A gallium-on-silicon substitution in Al5Be2Si2As9 in C2221 was studied in the study of a defect (r²SCAN, against HSE06's band edges), where its defect formation energy E_f (EF at midgap, most favorable chemical potentials) equals -0.24 eV. Within r²SCAN+rVV10, Hf4In2AlN2 in P63/mmc is found to have a formation energy per atom of -1.01 eV atom⁻¹. Experiment gives InTiNi2 (Fm-3m) a formation enthalpy of -114 kJ/mol (by high-temperature direct reaction calorimetry). Within DFT (r2SCAN), InTiNi2 in Pmma is found to have a formation energy per atom of -0.28 eV atom⁻¹. LaCuO2 in P63/mmc was studied in PBEsol, with faces that a learned potential relaxed and DFT didn't, where its formation energy of a 5 nm nanoparticle from MLIP-relaxed slabs (no DFT relaxation) equals -2.179 eV atom⁻¹. Within DFT (r2SCAN), D03-ordered CoFe3 is found to have a modulus of rigidity of 100 GPa and an elastic modulus of 258 GPa. Within the Bethe-Salpeter equation (on r²SCAN's bands), Ca5Zn7Mo6O30 in P-1 (gap: HSE06) is found to have an Eb^BSE (lowest singlet exciton) of 1.062 eV and an exciton singlet–triplet splitting of 124.8 meV. ZnNiP2S6 in P21/c was studied in r²SCAN+rVV10, where its total magnetic moment per atom equals 0.00 μB/atom. NbRaO3 in Amm2 was studied in r²SCAN+rVV10, where its atomic volume equals 14.4 Å3/atom. Within DFT (r2SCAN), the (105) surface of Ta2Os in I4/mmm is found to have a workfunction of 4.15 eV. Within r²SCAN+U, Mo7WEr8O24 in P21/c is found to have an atomic volume of 12.2 Å3/atom. Within DFT (r2SCAN), BaLuHO2 in P31 is found to have a clamped-ion permittivity ε∞ computed with the r2SCAN functional of 4.17. Ag4Nd3LaCl16 in P-4 was studied in r²SCAN+rVV10 (remark: 4f moments left out), where its total magnetic moment per atom equals 0.00 μB/atom. Ti8Pt8Ge4Si3Sb in I-4m2 was studied in DFT (r2SCAN), where its D_calc equals 9.60 g/cm3, its E_compound − E_competing phases equals 32 meV/atom, its cohesive energy equals 5.75 eV atom⁻¹ and its electronic density of states at the Fermi level N(EF) equals 0.51 per eV per atom. Ir2Mo3O12 in R-3c was studied in r²SCAN+U, where its D_calc equals 4.84 g/cm3 and its E_compound − E_competing phases equals 61 meV/atom. Within DFT (r2SCAN), Li3Hf9Ni3Pd5PtAl3Sn6 in Cm is found to have a D_calc of 10.10 g/cm3, an E_compound − E_competing phases of 26 meV/atom and a cohesive energy of 5.12 eV atom⁻¹. Rb15Ga(BF4)Br15 in R3m was studied in r²SCAN+rVV10, where its D_calc equals 3.43 g/cm3, its E_compound − E_competing phases equals 27 meV/atom and its cohesive energy equals 3.43 eV atom⁻¹.